First-principles data

| Crystal | Space group | Case | lab value | Method | Remark | Result |
|---|---|---|---|---|---|---|
| tantalum tungsten molybdenum arsenide (Ta2WMoAs4) | Amm2, No. 38 | - | - | MS1 | - | density of states within about 0.2 eV of the Fermi level 0.400 states/eV per atom |
| scandium aluminum nitride (ScAlN2) | I4_1/amd, No. 141 | biaxial ε_∥ = +0.75%, (001) plane | - | AM05 | - | calculated smallest direct gap 0.900 eV |
| GeSiC | P-3m1, No. 164 | - | - | HSE12s | - | calculated band gap 0.00 eV |
| L10 AuCu | - | - | - | WC | doubtful | mean Fermi velocity 9.390 10⁵ m/s |
| Cd4Zn2Se2Te3S | P1, No. 1 | - | - | PBEsol | without LO-TO splitting | highest zone-center phonon 283 cm⁻¹ |
| Ba2In2O5 | Ima2 | +2% biaxial strain in the (001) plane, other dimensions held | Ba2In2O5 (Ima2): optical gap = 2.94 eV (at an unstated temperature, by diffuse reflectance spectroscopy, on a polycrystal) | DD-PBE0+SOC | - | calculated band gap 2.67 eV |
| sodium barium titanium oxide (NaBaTi2O6) | P4/mmm, No. 123 | - | - | HSE06 | - | volume 12.0 Å³ per atom |
| Ni2NbPO7 | Cm, No. 8 | - | - | PBEsol | not the ground state | bulk modulus 127 GPa |
| vanadium zinc aluminum carbide (V4ZnAlC2) | P-6m2, No. 187 | - | - | r2SCAN | - | formation energy -0.53 eV per atom |
| Cd2Zn5S5Te2 | R3m, No. 160 | - | - | r2SCAN | - | formation energy -0.76 eV per atom |
| tin silicide (SnSi2) | I4_1/amd, No. 141 | biaxial ε_∥ = -0.75%, (001) plane | - | GFN1-xTB (tight binding) | - | volume 24.8 Å³ per atom |
| hafnium tungsten boride (Hf2WB2) | P4/mbm, No. 127 | - | - | PET-MAD-S 1.6 (machine-learned potential) | - | elastic constant C44 170.1 GPa; Poisson's ratio (Hill average) 0.194; longitudinal speed of sound in a polycrystal 5.319 km/s; transverse speed of sound in a polycrystal 3.277 km/s; elastic Debye temperature 453.5 K |